First-principles data

Calculations on Ba<sub>3</sub>O<sub>6</sub>W [C2/m] with r²SCAN yield a calculated minimum direct band gap with spin-orbit coupling of 3.44 eV.

With r2SCAN+rVV10, we obtain for La<sub>2</sub>S<sub>2</sub>Te [P-3m1] a calculated minimum direct band gap with spin-orbit coupling of 2.38 eV.

Calculations on La<sub>2</sub>O<sub>6</sub>Te [P2<sub>1</sub>2<sub>1</sub>2<sub>1</sub>] with r²SCAN yield a calculated minimum direct band gap with spin-orbit coupling of 3.95 eV. Measurements on La2O6Te (P212121) find a band gap of 4.3 eV (powder, diffuse reflectance).

Calculations on K3SbO4 [P2/c] with r²SCAN yield a calculated minimum direct band gap with spin-orbit coupling of 2.83 eV.

Calculations on MgO<sub>4</sub>PtZn [Imma] with r²SCAN yield a calculated minimum direct band gap with spin-orbit coupling of 1.43 eV.

With r2SCAN+rVV10, we obtain for Cd<sub>2</sub>HgTe<sub>3</sub> [Cc] a calculated minimum direct band gap with spin-orbit coupling of 0.35 eV.

With r²SCAN, we obtain for HgO<sub>4</sub>W [C2/c] a calculated minimum direct band gap with spin-orbit coupling of 2.97 eV.

Calculations on SrTe<sub>2</sub> [I4/mcm] with r2SCAN+rVV10 yield a calculated minimum direct band gap with spin-orbit coupling of 1.52 eV.